Calculated properties

According to HSE06, rhombohedral Zn3Si5 [R-3m, rhombohedral] has a theoretical bandgap of 0.00 eV.

At the MACE-MPA-0 (machine-learned potential) level, hexagonal TaNb2N3 [P63/mmc, hexagonal] shows a volume of 10.8 Å^3/atom.

According to PBEsol+DMFT, orthorhombic WRh [Pmma, orthorhombic] has a largest paramagnetic-state d-shell local moment at long times of 0.016 μ_B, a max. instantaneous d moment of 1.274 μ_B and a mass enhancement m*/m of 1.041.

According to HSE06, tetragonal NiAl4Pb [P4/mmm, tetragonal] has an E_form of -0.11 eV per atom.

According to r2SCAN, trigonal Mg6Se5O [P31m, trigonal] has an average lattice thermal conductivity at 300 K of 7.820 W/m·K, a κ_lat ⊥ c at 300 K of 7.497 W/m·K, a phonon thermal conductivity along the c-axis at 300 K of 8.466 W/m·K and an average lattice thermal conductivity of the isotopically pure crystal at 300 K of 8.213 W/m·K.

In experiments on BiF3 (Fm-3m), the volume is 12.10 Å³/atom (295 K, diffraction). According to BEEF-vdW, orthorhombic BiF3 [Cmcm, orthorhombic] has a volume of 14.6 Å^3/atom.

At the HSE12 level, tetragonal Hf3V3C5N [P4/mmm, tetragonal] shows a near-Fermi-level density of states (DOS, window half-width ≈ 0.4 eV) of 0.193 states/eV per atom and a maximum site-projected spin moment of 1.209 μ_B.

At the HLE17 level, Al2B3N5 [R3m] shows a theoretical bandgap of 3.93 eV.